crystal  space group  case  theory  remark  E_vac − E_CBM [eV]  lab value
tin disulfide  -  2D form  HSE  -  4.91  -
zinc tin antimonide  -  (110)-cut slab, about 9 Å thick  GGA-PBE  -  4.23  -
(11-20)-oriented Mg3SSeTe surface  P3m1, No. 156  8.5 Å film  r²SCAN  -  3.08  -
calcium bromide  -  (001)-cut slab, about 11 Å thick, with Sr for the outermost Ca  LDA  -  2.31  -
GeSb2STe3  -  sheet  revTPSS  doubtful  4.17  -
InGaSeTe  -  neutral antisite Te on the Se sublattice in a sheet, 36-atom cell  HSE  doubtful  3.85  -
(110)-oriented InGaAlP3 surface  C2221, No. 20  10.6 Å film  r²SCAN  -  4.24  -
(311)-oriented calcium chloride surface  Fm-3m, No. 225  10.0 Å film  LDA  -  3.33  -
(010)-oriented Zn4S2SeTe surface  Cm, No. 8  10.1 Å film  LDA  -  3.97  -
(0001)-oriented ilmenite-type zinc metatitanate surface  R-3, No. 148  9.2 Å film  LDA  -  3.50  -
SrFI  -  2D form  GGA-PBEsol  -  2.20  -
BaSrO2  -  (11-20)-cut slab, about 8 Å thick ({110} on the underlying cubic axes)  r²SCAN  -  0.86  -
Bi4SeTe5  -  neutral vacancy on the Te sublattice (site 2 of 3) in a sheet, 20-atom cell  GGA-PBEsol  doubtful  4.44  -
(110)-oriented silica surface  I-4, No. 82  6.3 Å film  GGA-PBE  -  4.71  SiO2 (phase not stated): electron affinity 0.9 eV
(11-20)-oriented Ga2PSb surface  P3m1, No. 156  4.1 Å film  GGA-PBEsol  -  3.85  -
(010)-oriented ferroelectric orthorhombic hafnium oxide surface  -  10.0 Å film  GGA-PBEsol  -  3.55  HfO2 (phase not stated): electron affinity 2.5 eV
(11-20)-oriented 15R-zinc sulfide surface  -  7.6 Å film  LDA  -  3.64  ZnS (phase not stated): electron affinity 3.9 eV (300 K)
orthorhombic MgSiN2  Pna21  (100) surface, 10.6 Å film  GGA-PBEsol  -  2.61  -
(010)-oriented TaVO5 surface  P21/m, No. 11  9.3 Å film  LDA+U  -  5.18  -
rutile SnO2  P42/mnm  (001) surface, 6.4 Å film  r²SCAN  -  5.87  SnO2 (P42/mnm): electron affinity 4.8 eV
MgHgZn2O4  P3m1  (11-20) surface, 5.0 Å film  WC  -  3.91  -
chromium silicon telluride  -  2D form  LAK  -  4.29  -
(11-20)-oriented SnSiC2 surface  P63mc, No. 186  6.7 Å film  GGA-PBE  -  4.42  -
(001)-oriented rock-salt rubidium chloride surface  -  9.8 Å film  LDA  -  1.64  RbCl (Fm-3m): electron affinity 0.5 eV (film, photoelectric yield with synchrotron radiation)